{"formula": "Y3CuSiS7", "sg": "P6_3", "xc": "r2SCAN", "V/N [Å³/atom]": 20}
{"formula": "Ti2MoIr", "sg": "Fm-3m", "xc": "r2SCAN", "V/N [Å³/atom]": 15}
{"formula": "barium bismuth oxide (BaBi2O6)", "sg": "P-31m", "xc": "r2SCAN", "V/N [Å³/atom]": 17}
{"formula": "strontium titanium oxide (Sr2Ti6O13)", "sg": "C2/m", "xc": "r2SCAN", "V/N [Å³/atom]": 12, "experimental value": "volume = 12.38 Å³/atom (diffraction)"}
{"formula": "Mg2SiO4", "sg": "Cmc2_1", "xc": "r2SCAN", "V/N [Å³/atom]": 9, "experimental value": "Mg2SiO4 (Pnma): volume = 10.37 Å³/atom (295 K, diffraction)"}
{"formula": "CoC4H2O4·3H2O", "sg": "P-1", "xc": "r²SCAN+rVV10", "V/N [Å³/atom]": 9, "experimental value": "volume = 9.49 Å³/atom (167 K, diffraction)"}
{"formula": "iron cobalt germanide (Fe2Co2Ge)", "sg": "R-3m", "xc": "r2SCAN", "V/N [Å³/atom]": 12}
{"formula": "cesium lithium lanthanum sulfide (CsLiLa2S4)", "sg": "Cmcm", "xc": "r²SCAN+rVV10", "V/N [Å³/atom]": 28}
{"formula": "Th3B2N3", "sg": "Cmmm", "xc": "r²SCAN+rVV10", "V/N [Å³/atom]": 14}
{"formula": "KLiZnS2", "sg": "I-4m2", "xc": "r2SCAN", "V/N [Å³/atom]": 21}
{"formula": "rubidium nitride (RbN2)", "sg": "Immm", "xc": "r2SCAN", "V/N [Å³/atom]": 22}
{"formula": "lithium copper tantalum selenide (LiCu2TaSe4)", "sg": "P-42m", "xc": "r²SCAN+rVV10", "V/N [Å³/atom]": 24}